Calculated properties

[MACE-MPA-0 (machine-learned potential)] Zn3InAlSe6 [R3], -1.5% biaxial strain in the (0001) plane: volume = 25.2 Å³ per atom
[DFT (r2SCAN)] CuCPS [R3m, rhombohedral]: volume = 19.6 Å³ per atom
[MACE-MPA-0 (machine-learned potential)] W2Ir6SiGe3 [I4mm, tetragonal] (remark: without LO-TO splitting): highest zone-center phonon = 282 cm⁻¹
[r²SCAN-L] CoPd2 intermetallic [Pnma, orthorhombic]: magnetic moment = 0.87 μB per atom
[MGGAC] sodium indium bismuth bromide (Na2InBiBr6) [R3, rhombohedral]: hole mass (harmonic mean over directions) = 0.980 m_e
[rVV10] CH7P7O4 [Pc, monoclinic], -1% equibiaxial strain in (100): electron effective mass = 2.73 electron masses
[DFT-LDA] germanium(II) selenide [P6_3/mmc, hexagonal], under an applied pressure of 0.5 GPa: calculated band gap = 0.00 eV; vs observed: GeSe (Pnma) at ambient pressure: band gap 1.0 eV (single crystal, optical absorption)
[rVV10] TiPtS2Se2 [P-3m1, trigonal]: volume = 21.2 Å³ per atom
[PET-MAD-S 1.6 (machine-learned potential)] rubidium calcium mercury fluoride (Rb2CaHgF6) [Fm-3m, cubic]: lowest optical phonon at the zone centre (negative if imaginary) = -64.86 cm⁻¹
[SCAN0] potassium barium tin iodide (K2BaSnI6) [R3, rhombohedral], under an applied pressure of 1 GPa: calculated smallest direct gap = 4.494 eV
[HISS] Mg4PdAg2 intermetallic [R-3m, rhombohedral]: volume = 19.5 Å³ per atom
[BEEF-vdW] vanadium telluride (V3Te4) [C2/m, monoclinic]: density of states within about 0.2 eV of the Fermi level = 0.707 states/eV per atom, spin polarisation near the Fermi level = 17.67 %, largest spin moment on one atom = 1.798 μB
[DFT (r2SCAN)] tantalum niobium molybdenum phosphide (Ta2Nb2MoP5) [P-6m2, hexagonal], ε_[11-20] = -2.25%, uniaxial: volume = 15.4 Å³ per atom
[SOGGA11] titanium niobium sulfide (TiNb3S8) [P-3m1, trigonal], -2% equibiaxial strain in (0001): density of states within about 0.4 eV of the Fermi level = 0.457 states/eV per atom
[r²SCAN+rVV10] Ca3Sn2GeF18 [R32, rhombohedral]: calculated smallest direct gap = 6.351 eV
[rigid-ion Morse (force field)] titanium manganese oxide (TiMnO3) [R3c, rhombohedral], -1.6% equibiaxial strain in (0001): volume = 10.5 Å³ per atom; vs observed: unstrained TiMnO3 (R-3): volume 10.89 Å³/atom (diffraction)